First-principles data

tetragonal germanium oxide, under biaxial strain of +0.5% in the (001) plane by DFT-PBE => E(ε) − E(0) 0.318 meV per atom, average in-plane stress (tensile positive) 1.494 GPa
Ge3Si (P3m1) by PBE0 => calculated energy band gap 1.35 eV
RuNiCuAl3 (P3m1, No. 156) by AM05 => DOS near EF (about ±0.2 eV) 0.513 states/eV per atom
Ni3SeO6 (R3, No. 146) by HSEsol (remark: not the ground state) => magnetic moment 0.60 μB/atom
PdAg2Cu3Sn2 (Pm, No. 6) by DFT-r2SCAN => volume per atom 16.1 Å³ per atom
YAu2 (I4/mmm, No. 139) by DFT-PBE => formation enthalpy -0.88 eV/atom [lab value: formation enthalpy = -253.8 kJ/mol (high-temperature direct synthesis calorimetry)]
Mn2VSbTe5, nanosheet, in-plane strain: +3%, biaxial by DFT-PBEsol (remark: doubtful) => E_vac − EF 4.93 eV
ordered AlP0.75As0.25 (Amm2, No. 38) by B3LYP => calculated direct band gap 2.975 eV
rock-salt aluminium arsenide, under biaxial strain of +1.5% in the (001) plane by DFT-PBE => DOS near EF (about ±0.2 eV) 0.408 states/eV per atom, mean Fermi velocity ⟨vF⟩ 7.336 10⁵ m/s, E(ε) − E(0) 4.915 meV per atom, average in-plane stress (tensile positive) 2.534 GPa
TiMo2ReTe8 (P-6m2, No. 187), pressure: 3 GPa by DFT (LDA) => DOS near EF (about ±0.4 eV) 0.456 states/eV per atom
ordered Hf0.5Zr0.5O2 (Cmmm, No. 65) by PBE0@PBE => calculated direct band gap 6.374 eV
Rb2PbZnBr6 (P4/mmm, No. 123), pressure: 1.5 GPa by DFT-PBE => unit-cell edge length a 5.675 Å, c 10.78 Å, ρ 4.412 g cm⁻³, mean nearest-neighbor separation 2.887 Å, mean distance between the rubidium site and the 12 closest atoms 3.952 Å
YIn3O6 (R3, No. 146) by r2SCAN+D3(BJ) => formation enthalpy -2.36 eV/atom
InN (F-43m), +3% biaxial strain in the (111) plane, other dimensions held by PET-MAD-S 1.6 (machine-learned potential) => lowest zone-center optical phonon frequency (negative if imaginary) 411.1 1/cm
Cd3S2Se (I-4m2, No. 119) by HSEsol => calculated direct band gap 1.759 eV
LiFeHfO4 (I-4m2, No. 119) by PBE+U => calculated energy band gap 2.77 eV